Calculated properties

PBE run on rhodium silicide (P2_1/c) finished: energy of formation = -0.80 eV/atom; vs measured: RhSi (P213): formation enthalpy = -122.17 kJ/mol
vdW-DF3-opt2 run on rubidium carbonate (P2_1/c) finished: lattice constant a = 5.864 Å, lattice constant b = 10.131 Å, lattice constant c = 7.124 Å, cell angle β = 99.29 degrees
r²SCAN+D4 run on osmium ditelluride (Pa-3) finished: energy of formation = -0.16 eV/atom
HSEsol run on NaCl-type lutetium mononitride finished: lattice constant a = 4.720 Å; vs measured: a = 4.753 Å (NaCl type)
rVV10 run on rock-salt indium monotelluride finished: TO phonon at Γ = 75.4 cm⁻¹
rev-vdW-DF2 run on Gd(NO3)(OH)2 (P2_1) finished: spin moment of Gd = 6.84 μB
rVV10 run on dolomite CaMg(CO3)2 (R-3) finished: energy of formation = -2.30 eV/atom; vs measured: formation enthalpy = -2324.5 kJ/mol (dolomite, 298 K)
r²SCAN+rVV10 run on PrRu4P12 (Im-3) finished: bulk modulus = 178 GPa; vs measured: bulk modulus = 207 GPa (give or take 12, at room temperature, by x-ray diffraction under pressure, on a powder)
r²SCAN0 run on phenacite (beryllium silicate) finished: calculated least direct gap = 9.22 eV; vs measured: band gap = 8.5 eV (single crystal, 300 K, estimate from VUV reflection and luminescence excitation spectra)
r2SCAN run on body-centered cubic sodium finished: cohesive energy = 1.08 eV per atom; vs measured: cohesive energy = 1.12 eV per atom (with the zero-point energy taken out)
r²SCAN+rVV10, corrected for spin-orbit coupling run on HfB2O5 (P2_1/c) finished: calculated least direct gap = 5.13 eV
diffusion Monte Carlo run on scheelite-type calcium tungsten oxide, on the r2SCAN structure finished: cohesive energy = 6.36 eV per atom
HSE06 run on 1T-zirconium diselenide (P-3m1) finished: volume = 28.1 Å³/atom
r2SCAN run on dirhenium heptoxide (P2_12_12_1) finished: calculated band gap = 3.21 eV
r²SCANh run on gadolinium iron borate (R32) finished: bulk modulus = 187 GPa
vdW-DF2 run on antiferroelectric potassium cyanide finished: lattice constant a = 4.193 Å, lattice constant b = 6.152 Å, lattice constant c = 5.338 Å; vs measured: a = 4.2 Å (neutron diffraction, on the paper's own axes)